* BaHgSe2 (Pmc21), Cd substituting for Hg (3-fold site), 25% Cd: HSE06 hybrid DFT calculated widest gap near the Fermi level 1.696 eV, calculated gap between filled and empty levels 1.696 eV [experimental value: undoped BaHgSe2 (Pmc21): band gap = 1.56 eV (optical diffuse reflectance spectroscopy)]
* CdAl2SnO6 (R3), Tl substituting for Cd, 1 in 7: HSE06 hybrid DFT calculated widest gap near the Fermi level 2.778 eV, calculated gap between filled and empty levels 0.502 eV, largest spin moment on one atom 0.392 μB
* BeAcGeH (P3m1): DD-RSH-CAM calculated widest gap near the Fermi level 0.838 eV, calculated gap between filled and empty levels 0.838 eV
* MgZn3W4O16 (magnesium zinc tungsten oxide) (P2, monoclinic): r2SCAN meta-GGA calculated widest gap near the Fermi level 3.414 eV, calculated gap between filled and empty levels 3.414 eV
* B2CS (I-42d), Ga substituting for B, 1 in 32: HSE06 hybrid DFT calculated widest gap near the Fermi level 2.133 eV, calculated gap between filled and empty levels 2.133 eV
* beta-GaSe (P63/mmc), C substituting for Se, 1 in 16: RS-DDH calculated widest gap near the Fermi level 1.102 eV, calculated gap between filled and empty levels 0.879 eV [experimental value: undoped GaSe (P63/mmc): band gap = 2.01 eV (295 K, photoluminescence peak)]
* Bi4As2Se3 (P-3m1, trigonal), Ge_As defect, on 1 of 8 sublattice sites: HSE06+D3(BJ) calculated widest gap near the Fermi level 0.502 eV, calculated gap between filled and empty levels 0.000 eV
* ZnIn2VO6 (P1), neutral V-on-In antisite (site 1 of 2), 30-atom cell: DFT (PBEsol) calculated widest gap near the Fermi level 1.831 eV, calculated gap between filled and empty levels 0.000 eV
* SnGa2O4 (tin gallium oxide) (Ama2, orthorhombic), neutral He_i defect, supercell size: 42 atoms: AK13 calculated widest gap near the Fermi level 4.235 eV, calculated gap between filled and empty levels 4.235 eV
* hexagonal WO3 (P6/mmm): DD-r2SCANH calculated widest gap near the Fermi level 1.971 eV, calculated gap between filled and empty levels 1.971 eV [experimental value: WO3 (P6/mmm): band gap = 2.81 eV (nanostructure, UV-vis diffuse reflectance)]
* orthorhombic perovskite strontium zirconate (Pnma, orthorhombic): HSE06 hybrid DFT calculated widest gap near the Fermi level 5.322 eV, calculated gap between filled and empty levels 5.322 eV
* 6H-Ba3CaRu2O9: revM06 (remark: not the ground state; doubtful: a missing or small moment may come from starting with too little spin, or none) calculated widest gap near the Fermi level 3.056 eV, calculated gap between filled and empty levels 3.056 eV, largest spin moment on one atom 1.449 μB
* NaAgMnTe2 (P3m1), As substituting for Te (next to 1 Ag and 3 Mn), 1 in 12: HSE06 hybrid DFT (remark: not the ground state) calculated widest gap near the Fermi level 1.237 eV, calculated gap between filled and empty levels 0.000 eV, net spin moment of the cell 29 μB, largest spin moment on one atom 4.493 μB
* Mg3MoO6 (magnesium molybdenum oxide) (R-3, rhombohedral), W_Mo defect (site 1 of 2), on 1 of 4 sublattice sites: r2SCAN0 calculated widest gap near the Fermi level 4.938 eV, calculated gap between filled and empty levels 4.938 eV
* CaMg5P4 (P-3m1): r2SCAN meta-GGA calculated widest gap near the Fermi level 1.671 eV, calculated gap between filled and empty levels 1.671 eV
* La4Cu4O4SSe3 (P4mm), neutral Se vacancy (site 2 of 2), 32-atom cell: HISS calculated widest gap near the Fermi level 2.186 eV, calculated gap between filled and empty levels 2.186 eV
* tilasite (CaMgAsO4F), P_O defect (3-fold site), with 12.5% phosphorus: HSE06 hybrid DFT calculated widest gap near the Fermi level 2.014 eV, calculated gap between filled and empty levels 1.484 eV, net spin moment of the cell 1 μB, largest spin moment on one atom 0.410 μB
* SnGe7SeTe7 (P1, triclinic): B1WC calculated widest gap near the Fermi level 0.541 eV, calculated gap between filled and empty levels 0.541 eV
* Sc2MnTiO6 (scandium manganese titanium oxide) (R3, rhombohedral): HSE06 hybrid DFT calculated widest gap near the Fermi level 3.647 eV, calculated gap between filled and empty levels 3.647 eV, largest spin moment on one atom 4.314 μB
* MgCrF6 (magnesium chromium fluoride) (R-3, rhombohedral): HSE06 hybrid DFT (remark: doubtful) calculated widest gap near the Fermi level 3.096 eV
* Sc2InGa2N5 (R-3m): B3PW91 calculated widest gap near the Fermi level 2.454 eV, calculated gap between filled and empty levels 2.454 eV
* InAlPSb (Pmm2, orthorhombic), neutral Sb_P defect (site 2 of 3), supercell size: 24 atoms: r2SCAN meta-GGA calculated widest gap near the Fermi level 0.818 eV, calculated gap between filled and empty levels 0.818 eV
* Ac2PH2Br (P-3m1), neutral O interstitial, 24-atom cell: optB88-vdW calculated widest gap near the Fermi level 1.545 eV, calculated gap between filled and empty levels 1.545 eV
* Ca4BiTe2Br (I4/mmm, tetragonal), Se_Te defect, on 1 of 10 sublattice sites: DD-r2SCANH calculated widest gap near the Fermi level 2.249 eV, calculated gap between filled and empty levels 2.249 eV